CHGNet 0.3.0 (machine-learned potential) run on cobalt monogermanide (#221) finished: bulk modulus B_0 = 237 GPa
SevenNet-l3i5 (machine-learned potential) run on Cd4CF4 (I4/mmm) finished: bulk modulus B_0 = 81 GPa
WC run on CuAu-ordered In0.5Ga0.5P (#115) finished: bulk modulus B_0 = 72 GPa
PET-OMat-S (machine-learned potential) run on PdPtTi6 (#123) finished: bulk modulus B_0 = 126 GPa
PET-OMat-S (machine-learned potential) run on Cu5NiSn2 (#6) finished: bulk modulus B_0 = 116 GPa
PET-OMat-S (machine-learned potential) run on Co3Fe4Pt (#229) finished: bulk modulus B_0 = 162 GPa
DFT-PBE run on Ba2O6ScTa (#123) finished: bulk modulus B_0 = 144 GPa
DFT-PBE run on BSc3Sn (#221) finished: bulk modulus B_0 = 83 GPa
PW91 run on aluminium nitride (#216) finished: bulk modulus B_0 = 195 GPa [lab value: AlN (P63mc): bulk modulus = 201 GPa]
PET-OMat-S (machine-learned potential) run on tantalum monocarbide (#189), cell parameters taken from TaN finished: bulk modulus B_0 = 327 GPa [lab value: unstrained TaC (Fm-3m): bulk modulus = 344 GPa (room-temperature experiment of Brown et al. 1966)]
DFT-PBEsol run on ordered CdS0.25Se0.25Te0.5 (#6) finished: bulk modulus B_0 = 47 GPa
MACE-MPA-0 (machine-learned potential) run on InO3Sc (#161) finished: bulk modulus B_0 = 162 GPa
SevenNet-0 (machine-learned potential) run on molybdenum diboride (#194) finished: bulk modulus B_0 = 309 GPa [lab value: MoB2 (R-3m): bulk modulus = 296 GPa (powder, synchrotron XRD in diamond anvil cell)]
PET-OMat-S (machine-learned potential) run on Al3CuNi4 (#123) finished: bulk modulus B_0 = 164 GPa
DFT-PBEsol run on MgHg2PAs (P3m1) finished: bulk modulus B_0 = 61 GPa
MACE-MPA-0 (machine-learned potential) run on MgMnOS (#8) finished: bulk modulus B_0 = 88 GPa
PET-OMat-S (machine-learned potential) run on CuNiRu2 (#8) finished: bulk modulus B_0 = 223 GPa
PET-MAD-S 1.6 (machine-learned potential) run on O4SiW (#65) finished: bulk modulus B_0 = 300 GPa
MACE-MPA-0 (machine-learned potential) run on MgCd3Te4 (P3m1) finished: bulk modulus B_0 = 33 GPa
DFT-PBE run on BaO9Sr2Ti3 (#164) finished: bulk modulus B_0 = 168 GPa
PET-MAD-S 1.6 (machine-learned potential) run on AuCu3Sn4 (#51) finished: bulk modulus B_0 = 82 GPa
DFT-PBE run on elemental tin (#221) finished: bulk modulus B_0 = 45 GPa [lab value: Sn (I41/amd): bulk modulus = 58.2 GPa (cast)]
PET-OMat-S (machine-learned potential) run on ordered Al0.4Sc0.4In0.2N (#12) finished: bulk modulus B_0 = 194 GPa
PET-MAD-S 1.6+D3(BJ) (machine-learned potential) run on Ga5InTe6 (#8) finished: bulk modulus B_0 = 24 GPa
SevenNet-0 (machine-learned potential) run on La3NbO7 (#65) finished: bulk modulus B_0 = 134 GPa
PET-OMat-S (machine-learned potential) run on ordered PbSnS1.5Te0.5 (#47) finished: bulk modulus B_0 = 46 GPa
optB88-vdW run on ReSSe (#160) finished: bulk modulus B_0 = 42 GPa
SevenNet-0 (machine-learned potential) run on caustic soda (#57) finished: bulk modulus B_0 = 39 GPa
DFT (LDA) run on NaVSeS (P-6m2) finished: bulk modulus B_0 = 80 GPa
PET-OMat-S (machine-learned potential) run on Cr2MnPt3Ni2 (Cmmm) (remark: not the ground state) finished: bulk modulus B_0 = 153 GPa
DFT (r2SCAN) run on ruthenium monosilicide (#216) (remark: doubtful: the cell is unstable against strain in DFT) finished: bulk modulus B_0 = 132 GPa
DFT-PBEsol run on marcasite-type ruthenium diphosphide (#58) finished: bulk modulus B_0 = 208 GPa